[r²SCAN] Be₃CdTe₄ [P4̄3m, no. 215] (remark: without LO-TO splitting): highest Γ-point phonon frequency = 469 1/cm
[PBEsol] InGaP2 [Cmmm], at 1.5 GPa (remark: without LO-TO splitting): highest Γ-point phonon frequency = 385 1/cm; vs experiment: InGaP2 (alloy, F-43m) at ambient pressure: highest zone-centre phonon 372 cm⁻¹ (infrared transmission)
[PBEsol] BeZnTeSe [P1, no. 1] (remark: doubtful: it relaxed to a cell whose proportions differ from the given one's by over 8%): maximum phonon frequency at Γ (simulation cell) = 478.8 1/cm, enthalpy of mixing ΔH_mix from the R3m end members BeZnTe₂ and BeZnSe₂ = 35.34 meV/atom
[HSE06] HfTaPt4 [Pmmm]: ΔH_f = -1.08 eV/atom
[r²SCAN+D4] K₂InLiTeSe [I2₁2₁2₁, no. 24]: conduction-band effective mass = 0.33 m_0
[r²SCAN] In₄NPAs₂ [R3m, no. 160], -2% axial strain in the [11̄00] direction (remark: without LO-TO splitting): highest Γ-point phonon frequency = 506 1/cm
[HSE06] LiCuHgSiS₄ [I4̄, no. 82]: calculated minimum direct band gap = 2.200 eV
[SCAN] Cu₂Si [Fm3̄m, no. 225]: mean density of states in a window of roughly ±0.2 eV centred on E_F = 0.348 states/eV per atom, ⟨v_F⟩ = 11.15 10⁵ m/s
[SevenNet-l3i5 (machine-learned potential)] RuCuP [F-43m]: polycrystalline P-wave velocity = 4.837 km/s, speed of sound (shear waves, polycrystal) = 1.663 km/s, θ_D from elastic constants = 237.0 K
[r²SCAN+SOC] CsN₂ [I4/mmm, no. 139]: volume per atom = 25.8 Å³/atom
[HSE06] Au₂CdSnS₄ [I4̄2m, no. 121]: calculated minimum direct band gap = 0.310 eV, m_h* (harmonic average over directions) = 0.144 m_0
[mTASK] TaB [Cmcm], +1.5% uniaxial strain along [001]: calculated band gap = 0.00 eV; vs experiment: unstrained TaB (Cmcm): band gap 0 eV (a metal, no gap)
[PET-OMat-S (machine-learned potential)] WAu₆Sn [P4/mmm, no. 123]: volume per atom = 18.5 Å³/atom
[TM] TaZrMoP₃ [R3, no. 146], cell parameters taken from TaNbMoP₃: calculated band gap = 0.00 eV
[r²SCAN+D3(BJ)] V₂SnWS₈ [Pmm2, no. 25]: volume per atom = 18.9 Å³/atom
[r²SCAN] Ag₂CuSiTe₄ [I4̄2m, no. 121], +2% axial strain in the [001] direction: volume per atom = 28.8 Å³/atom